Calculated properties

| compound | space group | case | method | remark | result | measured |
|---|---|---|---|---|---|---|
| Hf2ZrMoSi2 | Fmm2 | - | r²SCAN | - | electron-phonon coupling constant λ 0.468; electrons' mean free path at 300 K 3.654 nm | - |
| trigonal selenium | P3121 | +3% [0001] uniaxial strain | rVV10 | - | calculated smallest direct gap 0.307 eV | unstrained Se (P3221): smallest direct gap 1.95 eV (at an unstated temperature) |
| Nb2VMn3 | P4/mmm | - | MACE-MPA-0 (machine-learned potential) | without LO-TO splitting | highest zone-center phonon 279 cm-1 | - |
| GaAlTeS | P3m1 | -2.4% biaxial strain in the (0001) plane, other dimensions held | DD-r2SCANH | - | calculated band gap 1.3 eV | - |
| zinc-blende beryllium selenide | F-43m | (111) biaxial strain, ε∥ = +2.4%, ε⊥ = 0 | HSE06 | - | lowest optical phonon at the zone centre (negative if imaginary) 471.2 cm⁻¹ | - |
| In2BC2 | I4/mmm | - | PBEsol | - | density of states within about 0.2 eV of the Fermi level 0.135 states/eV per atom; shear modulus (Hill average) 53.92 GPa; Young's modulus (Hill average) 139.5 GPa; elastic constant C11 200.5 GPa; elastic constant C12 67.70 GPa; elastic constant C13 34.56 GPa | - |
| In3GaP2Sb2 | Cm | at 3 GPa | PBEsol | - | lowest optical phonon at the zone centre (negative if imaginary) 24.71 cm⁻¹ | - |
| NaLi5H4At2 | C222 | - | r²SCAN | - | density 4.128 g/cm³; mean distance to the nearest neighbour 2.260 Å; lattice constant a 5.912 Å; lattice constant b 11.06 Å; lattice constant c 5.927 Å; mean distance from Na to its 2 nearest neighbours 2.332 Å | - |
| tetragonal strontium hafnate | I4/mcm | -0.75% equibiaxial strain in (110) | optB88-vdW | - | calculated band gap 4.1 eV | unstrained SrHfO3 (cubic perovskite, Pm-3m): band gap 6.1 eV |
| Cs4H4TeS3 | Cm | - | HSE06 | - | calculated band gap 2.2 eV | - |
| AuAgSb4 | P2/m | - | HSE06 | doubtful: the k-mesh, or the interpolation on it, may be too coarse | density of states within about 0.2 eV of the Fermi level 0.383 states/eV per atom | - |
| Sr2Zn3 | P-3m1 | - | rSCAN | - | density of states within about 0.2 eV of the Fermi level 0.708 states/eV per atom | - |
| V4MoAl | P4/mmm | at 4 GPa | PBEsol | - | volume 13 Å³/atom | - |
| Cu2CdTiS4 | I-42m | -1.5% [100] uniaxial strain, lateral dimensions fixed | r²SCAN | without LO-TO splitting | highest zone-center phonon 420 cm-1 | - |
| Mn2CdSi | P4/mmm | - | PBEsol | - | volume 13 Å³/atom | - |
| MnAu5 | P-62m | at 6 GPa | r²SCAN | - | density of states within about 0.2 eV of the Fermi level 0.336 states/eV per atom; spin polarisation near the Fermi level -21.41 %; largest spin moment on one atom 4.371 μB | - |